BeZn2 (P4/mmm) by OFR2 -> magnetic moment 0.00 Bohr magnetons per atom
Na4Mg3ZnH12 (P-1, No. 2) by r2SCAN -> cell volume per atom 10.6 Å3/atom
CuCd2Zn4AlS8 (P-42m, No. 111) by r2SCAN -> density 4.20 g/cm^3, signed distance to the hull of all other phases (positive above) 17 meV atom⁻¹
gadolinium aluminate perovskite by r2SCAN -> cell volume per atom 10.4 Å3/atom [expt.: volume 10.38 Å³/atom (295 K, diffraction)]
B14O(11-20) slab (R3m, No. 160) by r2SCAN -> specific surface energy 2.00 J m⁻²
CuAsTe (Pnma), (010) surface by r2SCAN+rVV10 -> electron work function 5.00 eV
Zr2NbSi2(2 1 0) slab (P4/mbm, No. 127) by r2SCAN -> specific surface energy 2.50 J m⁻²
Pt3Ga2Si4(01-11) slab (P-3m1, No. 164) by r2SCAN -> electron work function 4.86 eV